At the HSE06@PBE level, GeSiC2 (#160) shows a calculated energy band gap of 2.27 eV.
According to HSE06@PBE, a two-dimensional crystal of gallium monosulfide has a calculated energy band gap of 3.35 eV.
According to PBEsol, Ga3AlP2Sb2 (#25) has a calculated energy band gap of 0.21 eV.
According to PBE0@PBE, ZnCd3Se4 (P-43m) has a calculated energy band gap of 2.35 eV.
According to PBE, IrNiGe2 (#31) ((001) biaxial strain, ε = +3%) has a calculated energy band gap of 0.00 eV.
At the PBEsol level, Pb3Si3P8 (P-6) shows a calculated energy band gap of 0.00 eV.
According to HSE06@PBE, Ge5Si3 (#156) ((0001) biaxial strain, ε = +1.5%) has a calculated energy band gap of 0.68 eV.
At the PBE+D3(BJ) level, aluminium nitride ((10-10) biaxial strain, ε = +0.8%) shows a calculated energy band gap of 4.17 eV. In the lab, unstrained AlN (2H, P63mc) shows a band gap of 6.2 eV (direct).
According to revTPSS, Ba2Zr2N3F3 (#99) has a calculated energy band gap of 0.00 eV.
At the PBE0@PBE level, GeBiSbTe4 (Cm) (remark: doubtful: the step to a band edge, which was taken from another method's bands, may not hold here) shows a calculated energy band gap of 0.80 eV. Experiment gives GeBiSbTe4 (trigonal, R-3m) a band gap of 0.2 eV.
At the HSE06 level, Cd4Te3Se (P-43m) shows a calculated energy band gap of 1.05 eV.
At the PBE0@PBE level, CdZn3S3Se (#156) (under biaxial strain of +4.5% in the (0001) plane, other dimensions fixed) shows a calculated energy band gap of 2.97 eV.
At the rev-vdW-DF2 level, SiBC (#187) (keeping the GaBC lattice) shows a calculated energy band gap of 0.00 eV.
According to HSE06@PBE, ZrSiC2 (#156) has a calculated energy band gap of 1.35 eV.
At the PBEsol level, Sr2HfFeO6 (#123) shows a calculated energy band gap of 0.00 eV.
According to HSE03, MoSeTe (#186) has a calculated energy band gap of 1.01 eV.
According to LAK, a two-dimensional crystal of Sb2SeTe2 (both in-plane lattice constants changed by +3%) has a calculated energy band gap of 0.81 eV.
At the HSE06@PBE level, Ga5AlP6 (#156) (uniaxial [1-100] strain of -0.5%) shows a calculated energy band gap of 2.09 eV.
At the PBEsol level, Co2Pd (I4/mcm) (on the lattice of Co2Cu) shows a calculated energy band gap of 0.00 eV.
According to r2SCAN, PdFeZn2 (#123) (keeping the PdPtZn2 lattice) has a calculated energy band gap of 0.00 eV.
According to LDA (VWN), indium monoiodide (#63) has a calculated energy band gap of 1.23 eV.
According to PBEsol, SnGe3Te4 (#8) has a calculated energy band gap of 0.27 eV.
According to PBEsol, niobium monoarsenide (#109) ((001) biaxial strain, ε = -2.4%) has a calculated energy band gap of 0.00 eV. Measurements on unstrained NbAs (I41md) find a band gap of 0 eV (a metal, no gap).
According to PBEsol, alpha-cristobalite germanium oxide (#92) ((110) biaxial strain, ε = +0.8%) has a calculated energy band gap of 3.38 eV. Experimentally, unstrained GeO2 (rutile, P42/mnm) has a band gap of 4.68 eV.